DFT (r2SCAN) run on lutetium niobate (space group P2/c) finished: enthalpy of formation = -3.4 eV per atom
PET-OMat-S (machine-learned potential) run on Rh3V2Mg (space group P4/mmm) finished: frequency of the lowest Γ-point optical mode (negative values denote imaginary frequencies) = 83.92 1/cm
optPBE-vdW run on SnPdPt (space group C2/m) finished: volume = 18 Å3/atom
MS-PBEl run on TaNb2W3 (space group Amm2) finished: computed energy gap = 0.0 eV
DFT (r2SCAN) run on CoFeMn2Y2Ge4 (space group C222) finished: enthalpy of formation = -0.6 eV per atom
hybrid DFT (HSE06) run on LaAuCo2 (space group R3m) (remark: doubtful: it relaxed to a cell whose proportions differ from the given one's by over 8%) finished: computed energy gap = 0.0 eV
DFT-PBEsol run on PtPdSr2Ge6 (space group Amm2) finished: K_0 = 85 GPa
rVV10 run on 1T-silicon ditelluride, +1.2% biaxial strain parallel to (0001) finished: near-Fermi-level density of states (DOS, window half-width ≈ 0.2 eV) = 0.557 states/eV per atom, avg. Fermi velocity v_F = 4.491 10⁵ m/s, E_strain = 2.880 meV/atom, average in-plane normal stress (+ tensile, − compressive) = 1.150 GPa
TM run on NbSc2B6 (space group P6/mmm) finished: near-Fermi-level density of states (DOS, window half-width ≈ 0.2 eV) = 0.174 states/eV per atom
DFT (r2SCAN) run on AlRu2Nb (space group Fm-3m), +1.5% biaxial strain parallel to (001) finished: near-Fermi-level density of states (DOS, window half-width ≈ 0.2 eV) = 0.042 states/eV per atom, E_strain = 9.727 meV/atom, average in-plane normal stress (+ tensile, − compressive) = 7.006 GPa
DFT (r2SCAN) run on LiPdAu6 (space group I4/mmm) finished: calculated density = 16.16 g/cm^3, average nearest-neighbor distance = 2.810 Å, lattice parameter along the a axis = 4.014 Å, lattice parameter c = 16.52 Å, ⟨d_NN⟩ (Li site, 12-fold coordination) = 2.813 Å
hybrid DFT (HSE06) run on tin disulfide (space group Pna2_1) finished: computed smallest valence-to-conduction band gap at the same k-point = 2.856 eV; vs experiment: SnS2 (P-3m1): smallest direct gap 2.88 eV (optical measurement)
SOGGA run on ZrPtGa (space group P63/mmc), +1.5% uniaxial strain along [11-20] (remark: doubtful) finished: E_strain = 2.840 meV/atom
hybrid DFT (HSE06) run on AlTiSr2O6 (space group Fm-3m), in the Sr2ZrAlO6 lattice finished: computed energy gap = 0.0 eV
hybrid DFT (HSE06) run on NiMgP (space group P-6m2) finished: near-Fermi-level density of states (DOS, window half-width ≈ 0.2 eV) = 0.280 states/eV per atom, avg. Fermi velocity v_F = 9.668 10⁵ m/s
HSE03 run on AgLaOSe (space group P4/nmm) finished: computed smallest valence-to-conduction band gap at the same k-point = 1.984 eV
hybrid DFT (HSE06) run on Al2InFe (space group I4/mmm) finished: computed energy gap = 0.0 eV
DFT (r2SCAN) run on sodium diselenide (space group P6_3/mmc) finished: volume = 25 Å3/atom
DFT-PBEsol run on Zn2Cd2BeTe5 (space group R3m) finished: computed smallest valence-to-conduction band gap at the same k-point = 0.903 eV
DFT-PBEsol run on BaSr2Pb3Se6 (space group C2/m) finished: electron band mass = 0.21 m₀
BEEF-vdW run on SnInAg2Sb2 (space group R3m), -2.25% axial strain along [0001] at fixed cross-section finished: near-Fermi-level density of states (DOS, window half-width ≈ 0.2 eV) = 0.426 states/eV per atom, E_strain = 2.112 meV/atom, longitudinal stress in uniaxial tension (+) or compression (−) = -1.231 GPa
r²SCAN+rVV10 run on Ni3Se5O (space group R3) finished: near-Fermi-level density of states (DOS, window half-width ≈ 0.4 eV) = 0.442 states/eV per atom, Voigt–Reuss–Hill shear modulus = 25.27 GPa, VRH-averaged elastic modulus E = 65.91 GPa, largest normal-mode wavenumber at the simulation cell's Brillouin-zone center = 410.0 1/cm, Hill-averaged Poisson ratio = 0.304
DFT (r2SCAN) run on MgSrCa2 (space group Cmmm) finished: near-Fermi-level density of states (DOS, window half-width ≈ 0.4 eV) = 1.017 states/eV per atom, largest normal-mode wavenumber at the simulation cell's Brillouin-zone center = 192.2 1/cm
vdW-DF3-opt1 run on CuCaAs (space group P6_3/mmc) finished: volume = 19 Å3/atom
MACE-MPA-0 (machine-learned potential) run on RuWNbTi (space group Pmmm) finished: frequency of the lowest Γ-point optical mode (negative values denote imaginary frequencies) = 139.3 1/cm
PET-OMat-S (machine-learned potential) run on MgSr2Te3 (space group P-3m1) finished: elastic stiffness c44 = 24.28 GPa, Hill-averaged Poisson ratio = 0.270, polycrystalline longitudinal sound velocity = 3.624 km s⁻¹, isotropic aggregate V_S = 2.036 km s⁻¹, Debye temperature from elastic constants = 208.2 K
DFT (r2SCAN) run on PdCu2Ti3 (space group P4/mmm) finished: calculated density = 7.188 g/cm^3, average nearest-neighbor distance = 2.695 Å, lattice parameter along the a axis = 2.804 Å, lattice parameter c = 11.08 Å, ⟨d_NN⟩ (Cu site, 12-fold coordination) = 2.722 Å
HISS run on GaNa2F5 (space group P4/mmm) (remark: without LO-TO splitting) finished: top zone-centre optical mode = 649 1/cm
DFT-PBEsol run on AgCsI2 (space group P4/nmm) finished: volume = 41 Å3/atom
DFT (r2SCAN) run on Ga2InPSb2 (space group P3m1) finished: calculated density = 5.240 g/cm^3, average nearest-neighbor distance = 2.550 Å, lattice parameter along the a axis = 4.277 Å, lattice parameter c = 10.57 Å, ⟨d_NN⟩ (Sb site, 4-fold coordination) = 2.697 Å
PET-OMAD-S (machine-learned potential) run on CuAl5 (space group Pmmm) finished: frequency of the lowest Γ-point optical mode (negative values denote imaginary frequencies) = 98.35 1/cm
PET-OMat-S (machine-learned potential) run on Cu3Co6NbTa2 (space group Immm) finished: enthalpy of formation = -0.1 eV per atom